Compound  Symmetry  System  experimental value  Functional  Remark  Result
CaCuP2  -  (100) film, about 10 Å thick (on the ordered crystal's own axes), with La for the outermost Ca  -  PBEsol  -  mean distance to the nearest neighbour 2.459 Å; height between the outermost atoms 8.550 Å; distance from a replaced site to the nearest atom of the rest of the film 2.840 Å
SnGeSiO6  P312  (11-20) surface, 7.2 Å film  -  rigid-ion Morse (force field)  -  surface energy 1.79 J/m2
Mg2Ba3  No. 123  (1 0 1) face, 8.4 Å film  -  r2SCAN  -  mean distance to the nearest neighbour 3.662 Å; distance between the film's outermost nuclei 7.756 Å; shortest distance between two atoms 3.210 Å
AuPtW  No. 129  (1 0 0) face, 6.9 Å film  -  TM  -  density of states within about 0.2 eV of the Fermi level 0.689 states/eV per atom
YbNi2B2C  I4/mmm  (100) surface, 6.9 Å film  bulk YbNi2B2C (I4/mmm): band gap 0 eV (a metal, no gap)  HSE06  -  calculated band gap 0.00 eV
In2Te  No. 164  -  -  LDA  doubtful  density of states within about 0.4 eV of the Fermi level 0.285 states/eV per atom
Al5ScN6  No. 156  neutral missing Al atom (site 3 of 5), 48-atom cell, from the pure elements  -  MACE-MPA-0 (machine-learned potential)  -  formation energy 8.38 eV
Al5Ni2Pt2Ru  No. 99  (1 1 0) face, 6.4 Å film  -  r2SCAN  -  calculated band gap 0.00 eV
PbZnCa  No. 186  -  -  r²SCAN+SOC  -  density of states within about 0.2 eV of the Fermi level 0.112 states/eV per atom
KCsSSe  No. 156  -  -  PBEsol  -  mean electron effective mass 0.41 m_e
PtSnZrSe5S  No. 8  -  -  rev-vdW-DF2  -  formation energy -0.70 eV/atom
InNbTi2  No. 123  (1 1 0) face, 4.7 Å film  -  r²SCAN+SOC  -  surface energy 1.82 J/m2
BaIn2Ir4Sn4  I-42m  (001) surface, 9.6 Å film  -  r2SCAN  -  surface energy 1.30 J/m2
PtZrS3Se  No. 156  substitutional Sb on the S site (site 3 of 3), 1 in 12  -  r²SCAN+D3(BJ)  -  lattice constant a 3.655 Å; lattice constant c 11.04 Å; mean distance from the doped site to its 3 nearest neighbours 2.936 Å; change in volume per atom -0.668 %
Sn3AuSb2  No. 139  -  -  r2SCAN  -  lattice constant a 4.231 Å; lattice constant c 18.01 Å
ZrScSr2O6  No. 14  (0 1 0) face, 8.7 Å film  -  PBEsol  -  work function 6.29 eV